Computed values

1. Ag1 Au1 O2 (Cmcm, orthorhombic): DFT-PBEsol mean density of states in a window of roughly ±0.2 eV centred on E<sub>F</sub> 0.155 states/eV per atom
2. Cu2 Hf2 In2 S1 Se5 (Pm, monoclinic), under uniaxial strain of -3% in the [100] direction: DFT-r2SCAN volume per atom 24 Å³ per atom
3. Fe1 Hf1 Sb1 (P6<sub>3</sub>mc, hexagonal): TM heat of formation -0.4 eV/atom
4. Mn1 O6 Pb1 W1 (P312, trigonal), ↑↓↑↓ spin order: AM05 maximum site-projected spin moment 2.599 μB, E − E(FM start) -5.651 meV per Mn atom
5. Se8 Sn3 Zr1 (Cm, monoclinic): DFT (LDA) mean density of states in a window of roughly ±0.4 eV centred on E<sub>F</sub> 0.306 states/eV per atom
6. Ag1 Al2 Cu1 S3 Te1 (Cm, monoclinic): SCAN0 (remark: doubtful: it includes the strain energy of another functional's geometry) ΔE relative to the P1 ordered structure (67% unlike pairs) 20.77 meV per atom
7. NaAg3HfTe4 (P-43m): AM05 hole effective mass (harmonic mean over directions) 0.487 m0, arithmetic mean of the Voigt and Reuss shear moduli 7.58 GPa, aggregate Young's modulus Y (VRH) 20.95 GPa, C<sub>11</sub> 44.26 GPa, C<sub>12</sub> 22.37 GPa
8. Fe3 Mo1 (Cmcm, orthorhombic): HLE17 (remark: doubtful) calculated E<sub>g</sub> 0.0 eV
9. Ca1 Rb2 Sn1 Te4 (I-42m, tetragonal): DFT-PBEsol C<sub>33</sub> 43.48 GPa, C<sub>44</sub> 5.91 GPa, polycrystalline Poisson's ratio ν (Hill average) 0.303, longitudinal sound velocity v<sub>l</sub> (polycrystalline) 2.376 km s⁻¹, polycrystalline shear wave velocity 1.264 km s⁻¹, elastic-constant Debye temperature T<sub>D</sub> 126.7 K
10. V5Ir4Pd (P4/mmm): DFT-r2SCAN mass density 13.63 g/cc, ⟨d<sub>NN</sub>⟩ 2.655 angstrom, unit-cell parameter a 2.731 angstrom, unit-cell edge length c 18.46 angstrom, average distance from the V site to its 12 nearest neighbors 2.692 angstrom
11. CuAl2O4 (P-42m): MS-PBEl calculated E<sub>g</sub> 0.0 eV
12. TiTa2W5 (Pm): EAM (force field) lowest zone-center optical phonon frequency (negative if imaginary) 99.52 cm-1
13. KNbO3 (Amm2): r2SCAN-L volume per atom 13 Å³ per atom; vs measured: volume = 12.94 Å³/atom (diffraction)
14. Al3Y3AgCuCd (P-6): DFT-r2SCAN mean density of states in a window of roughly ±0.2 eV centred on E<sub>F</sub> 0.456 states/eV per atom
15. C2 Ge2 Si3 Ta1 (P-4m2, tetragonal): DFT-r2SCAN calculated E<sub>g</sub> 0.0 eV
16. Al1 Co3 Ir1 Ti3 (C222<sub>1</sub>, orthorhombic): PBEsol+DMFT calculated E<sub>g</sub> 0.0 eV
17. Ga1 N2 Ni1 Ti4 (P-6m2, hexagonal), uniaxially strained by -1.5% along [1-100], zero transverse strain: PBEsol+DMFT largest long-lived d-shell local moment in the paramagnetic state 0.120 μB, maximum equal-time d-shell moment 1.548 μB, mass enhancement factor 1.215
18. As1 Ca1 Li2 P1 (Cm, monoclinic): PET-OMat-S (machine-learned potential) heat of formation -0.8 eV/atom
19. Ge1 Mg4 O8 Si1 (F-43m, cubic), (001) in-plane biaxial strain of +0.75%: PET-OMAD-S (machine-learned potential) volume per atom 10 Å³ per atom
20. Ba2 La2 O12 W2 Zn1 (R-3, rhombohedral): OFR2 hole effective mass (harmonic mean over directions) 2.620 m0
21. Cu2 O3 Zn1 (P-3m1, trigonal): MACE-MPA-0 (machine-learned potential) heat of formation -0.8 eV/atom
22. Cd1 Mg1 Pb2 S6 Sn2 (C2, monoclinic): DFT-PBEsol volume per atom 23 Å³ per atom
23. C<sub>14</sub>H<sub>14</sub>Cl<sub>2</sub>HgN<sub>2</sub>O (P-1, triclinic): r2SCAN+D3(BJ) (remark: doubtful) conduction-band effective mass 3.58 m0
24. gallium orthoniobate (C2/m, monoclinic), (001) in-plane biaxial strain of +3%: DFT-r2SCAN strain energy E<sub>s</sub> 23.01 meV per atom, mean biaxial stress (tension positive) 9.472 GPa